Simulation summary

- AlCdSbTe (space group Pmn2_1): HSEsol, of the electrons alone, at long wavelengths birefringence magnitude 0.035, refractive index 2.927
- KAlTi3O8 (space group Cm), (010) surface: r2SCAN meta-GGA surface energy σ 1.46 J/m²
- CdSb-type ZnAs: HSE06 hybrid DFT calculated min. direct gap 1.37 eV, calculated band gap including spin-orbit coupling 0.91 eV [experiment: band gap 0.9 eV (diffuse reflectance)]
- GaBa2Ge (space group Amm2): r2SCAN meta-GGA average volume per atom 34.3 Å3/atom